{"compound": "NbRh", "space_group": "Pmma", "observed": "NbRh (L1_0, P4/mmm): band gap = 0 eV (a metal, no gap)", "method": "SOGGA", "calculated band-gap energy [eV]": 0.00}
{"compound": "Mo5TaTi2", "space_group": "P4/mmm", "method": "PBEsol", "formation enthalpy [eV/atom]": -0.12}
{"compound": "BiSbAs2", "space_group": "R3m", "method": "rev-vdW-DF2", "density of states within about 0.2 eV of the Fermi energy [states/eV per atom]": 0.197, "Fermi velocity averaged over the Fermi surface [10⁵ m/s]": 5.266}
{"compound": "FeZr3Se6", "space_group": "R-3", "method": "PBEsol", "net magnetization [Bohr magnetons per atom]": 0.27}
{"compound": "CoRhRu", "space_group": "P3m1", "method": "PET-OMat-S (machine-learned potential)", "remark": "without LO-TO splitting", "highest optical phonon frequency at Γ [cm-1]": 261}
{"compound": "rock-salt yttrium antimonide", "space_group": "Fm-3m", "observed": "volume = 29.28 Å³/atom (diffraction)", "method": "PET-MAD-S 1.6 (machine-learned potential)", "V/N [A^3/atom]": 29.8}
{"compound": "AlMo3Nb3Ta", "space_group": "R3", "method": "RPA@r²SCAN", "formation enthalpy [eV/atom]": -0.12}
{"compound": "Co8WTiTa2", "space_group": "P-4m2", "system": "under an applied pressure of 6 GPa", "method": "EAM (force field)", "V/N [A^3/atom]": 12.6}
{"compound": "MnCsOSe", "space_group": "P4/nmm", "method": "PET-OMat-S (machine-learned potential)", "remark": "not the ground state", "frequency of the lowest Γ-point optical mode (negative values denote imaginary frequencies) [cm-1]": -43.93}
{"compound": "Cu4Si", "space_group": "I4/m", "method": "HSE12", "density of states within about 0.2 eV of the Fermi energy [states/eV per atom]": 0.161}
{"compound": "Sn2MgSrSe4", "space_group": "Cmmm", "system": "-1.5% equibiaxial strain in (100)", "method": "r²SCAN-L", "strain energy per atom [meV/atom]": 4.081, "mean in-plane stress σ∥ (positive = tensile) [GPa]": -1.593}
{"compound": "In2Ga2P3As", "space_group": "Pm", "method": "r²SCAN", "formation enthalpy [eV/atom]": -0.38}
{"compound": "GaCuPd2", "space_group": "P4/mmm", "system": "-1.6% equibiaxial strain in (001)", "method": "r²SCAN", "frequency of the lowest Γ-point optical mode (negative values denote imaginary frequencies) [cm-1]": 114.0}
{"compound": "Sn4Pt", "space_group": "Ccce", "method": "WC", "density of states within about 0.2 eV of the Fermi energy [states/eV per atom]": 0.314}
{"compound": "AlNa2F5", "space_group": "Immm", "method": "PET-MAD-S 1.6 (machine-learned potential)", "bulk modulus B [GPa]": 57}
{"compound": "Pb3Se4", "space_group": "C2/m", "method": "TASK", "density of states within about 0.2 eV of the Fermi energy [states/eV per atom]": 0.501}
{"compound": "Hf2MnPt9", "space_group": "P4/mmm", "method": "SevenNet-l3i5 (machine-learned potential)", "remark": "without LO-TO splitting", "highest optical phonon frequency at Γ [cm-1]": 202}
{"compound": "Co2B (dicobalt boride)", "space_group": "Fddd", "observed": "Co2B (I4/mcm): volume = 8.85 Å³/atom (diffraction)", "method": "PBEsol", "V/N [A^3/atom]": 8.4}
{"compound": "PbLi2GeS3Se", "space_group": "Cmm2", "system": "Cm site ordering, fraction of unlike pairs = 44%", "method": "SCAN+rVV10", "remark": "doubtful: it includes the strain energy of another functional's geometry", "formation enthalpy [eV/atom]": -0.93}
{"compound": "Cd2Pb3S2Te3", "space_group": "Cm", "method": "PET-OMAD-S (machine-learned potential)", "V/N [A^3/atom]": 27.5}
{"compound": "Ni6CuGe", "space_group": "P-6m2", "method": "N12", "density of states within about 0.2 eV of the Fermi energy [states/eV per atom]": 1.256, "spin polarization P close to the Fermi level [%]": -35.20, "highest spin moment of any atom [Bohr magnetons]": 0.197}
{"compound": "Hg3BeS4", "space_group": "I-42m", "method": "PET-OMat-S (machine-learned potential)", "C44 [GPa]": 33.19, "Hill-averaged Poisson ratio": 0.318, "aggregate compressional wave velocity VP [km/s]": 3.683, "transverse elastic wave velocity in the polycrystal [km/s]": 1.902, "θD from the mean sound velocity [K]": 222.8}
{"compound": "BeCd3S2Te2", "space_group": "R3m", "method": "SG4", "bulk modulus B [GPa]": 53}
{"compound": "AlAgGeS4", "space_group": "I-4", "system": "uniaxial strain ε = -2% along [001]", "method": "TASK", "strong-absorption edge at α = 10 × 10⁴ cm⁻¹ [eV]": 3.547, "R(589 nm) [%]": 16.27, "refractive index at 589 nm": 2.352, "k (589 nm)": 0.000, "refractive index at 193 nm": 2.661, "k (193 nm)": 1.466}